Computed values

Compound & Symmetry & System & Method & Remark & Result & measured \\
\hline
tetragonal Ag₆CdLi & P4/mmm & - & GGA-PBEsol & - & formation energy -0.09 eV per atom & - \\
tetragonal InPbS₂ & P4/mmm & - & GGA-PBEsol & - & computed band gap 0.00 eV & - \\
L10 GaTi & - & biaxially strained by +2.4% in the (001) plane & GGA-PBE & - & density of states within about 0.2 eV of the Fermi level 0.778 states/eV per atom; mean Fermi velocity 3.996 10⁵ m/s; energy relative to the unstrained cell 9.656 meV/atom; mean in-plane stress, positive in tension 3.806 GPa & - \\
tetragonal AsMgNa & P4/nmm & biaxially strained by -2.25% in the (001) plane & PET-OMAD-S (machine-learned potential) & - & energy relative to the unstrained cell 5.695 meV/atom; mean in-plane stress, positive in tension -1.845 GPa & - \\
rhombohedral HfP₂Zn & R3m & - & GGA-PBEsol & - & hole mass (harmonic mean over directions) 0.571 m_e & - \\
tetragonal potassium hexabromostannate & P4/mnc & [100] axis strained uniaxially by +1% & GGA-PBE & - & energy relative to the unstrained cell 0.074 meV/atom; uniaxial stress, positive in tension 0.090 GPa & - \\
Cs4Au6S5 & P31m & +1.5% biaxial strain in the (0001) plane & GGA-PBEsol & - & hole mass (harmonic mean over directions) 2.509 m_e; energy relative to the unstrained cell 0.781 meV/atom; mean in-plane stress, positive in tension 0.267 GPa & - \\
hexagonal AlC₂Ta & P6₃mc & - & optB88-vdW & - & computed band gap 0.94 eV & - \\
rock salt sodium fluoride & - & - & GGA-PBEsol & - & computed band gap 6.20 eV & band gap = 11.5 eV (approximate value) \\
half-Heusler BiNiSc & - & biaxially strained by -0.8% in the (001) plane & GGA-PBEsol & - & volume 19.3 Å³ per atom & - \\
B1 zinc oxide & - & - & SCAN & - & volume 9.7 Å³ per atom & ZnO (P63mc): volume = 11.90 Å³/atom (298 K, diffraction) \\
BiGeSbTe₄ & - & nanosheet, biaxially strained in plane by +2% & HSE06@PBE & doubtful: the k-points may have missed a band edge, or a crossing of bands & ionization energy 5.61 eV & - \\